SCAN run on WC-type TaN, (0001) plane strained biaxially by -3% finished: average volume per atom = 10.2 Å3/atom [experimental value: unstrained TaN (P-6m2): volume 10.78 Å³/atom (diffraction)]
SevenNet-l3i5 (machine-learned potential) run on ZrTaC [P3m1, #156] (remark: without LO-TO splitting) finished: highest phonon wavenumber at q = 0 (without LO–TO splitting) = 575 cm-1
PBE run on GeSb2SeTe3, sheet, uniaxial ε = -0.5% along the shortest lattice translation (remark: doubtful: the k-points may have missed a band edge, or a crossing of bands) finished: ionization energy = 4.91 eV
LDA (VWN) run on WS2 [P63/mmc], at 1 GPa finished: calculated Eg (direct) = 1.829 eV [experimental value: WS2 (P63/mmc) at ambient pressure: smallest direct gap 1.97 eV (spectroscopic ellipsometry)]
PBE run on BaZnF4 [Cmc2_1, #36] finished: D_calc = 4.930 g/cc, mean distance to the closest neighbouring atom = 2.143 angstrom, unit cell dimension a = 4.228 angstrom, b-axis lattice constant = 14.93 angstrom, c-axis lattice parameter = 5.949 angstrom, average of the 6 shortest interatomic distances from the Zn site = 2.076 angstrom [experimental value: a = 4.191, b = 14.513, c = 5.836 Å (10 K, diffraction, on the paper's own axes)]
optB88-vdW run on ScBi2FeO6 [R3, #146], uniaxial strain ε = -0.75% along [0001] (remark: not the ground state) finished: calculated Eg = 0.76 eV
GFN1-xTB (tight binding) run on ordered Si0.5Sn0.5 [R-3m, #166] (remark: without LO-TO splitting) finished: highest phonon wavenumber at q = 0 (without LO–TO splitting) = 476 cm-1
LDA run on TiSiC2 [P3m1, #156] finished: electron band mass = 0.90 m₀
rSCAN run on MnP-type NiSi [Pnma], -3% biaxial strain in the (001) plane finished: electronic DOS in a window of about ±0.2 eV centered on the Fermi energy = 0.290 states/eV per atom
PBEsol run on SrZrO3 [Imma, #74] finished: calculated Eg = 3.58 eV
r2SCAN run on ZnCd2F2Br4 [P4/mmm, #123] finished: electron band mass = 0.29 m₀
PW91 run on Bi2Te3, sheet, -1% biaxial strain in its plane finished: electron affinity χ = 4.30 eV
PET-OMat-S (machine-learned potential) run on VNiGeSi [Pmn21] finished: incompressibility = 155 GPa
PBEsol run on LaC6 [Pm-3m, #221] finished: calculated Eg = 0.00 eV
PBE run on YTiO3 [Pm-3m, #221] finished: D_calc = 5.230 g/cc, mean distance to the closest neighbouring atom = 2.104 angstrom, unit cell dimension a = 3.886 angstrom, average of the 6 shortest interatomic distances from the Ti site = 1.943 angstrom
GW (G0W0 from PBE) run on ZnSiN2 [R3m, #160] finished: calculated Eg = 1.78 eV
HSE06 run on CaCdZnO3 [P3m1, #156], (0001) plane strained biaxially by -4.5% finished: calculated Eg (direct) = 2.004 eV
PET-MAD-S 1.6 (machine-learned potential) run on Ga3AlP2Sb2 [P3m1, #156] finished: incompressibility = 63 GPa
PET-OMat-S (machine-learned potential) run on ordered In0.5Ga0.5As [Aem2, #39], uniaxial strain ε = -1.5% along [001] finished: average volume per atom = 26.5 Å3/atom
PBEsol run on NiSi2 [Fm-3m, #225], +3% [001] uniaxial strain, lateral dimensions fixed finished: softest optical mode frequency at q = 0 (negative if unstable) = 291.0 cm-1
CHGNet 0.3.0 (machine-learned potential) run on ordered Mg0.5Zn0.5Te [P3m1, #156], (0001) plane strained biaxially by -2.4% finished: average volume per atom = 31.3 Å3/atom
PBEsol run on LaNbO4 [P-4m2, #115], same cell size and shape as YNbO4 finished: calculated Eg = 1.09 eV [experimental value: LaNbO4 (C2/c): optical gap 4.35 eV (from a fit that allows for excitons, at an unstated temperature, by diffuse reflectance, on a powder)]
PBE+D3(BJ) run on Mo4SSe7 [P3m1], -1.6% biaxial strain in the (0001) plane finished: harmonic mean of the directional hole effective masses = 1.318 m₀, E(ε) − E(0) = 7.540 meV atom⁻¹, average of the two in-plane principal stresses (tension taken as positive) = -3.857 GPa
PBE+D3(BJ) run on WMo3S5Se3 [Pm], +2% uniaxial strain along [010] finished: distance from S to its farthest first-shell neighbor = 2.423 angstrom, mean transverse strain ε_trans = -0.359 %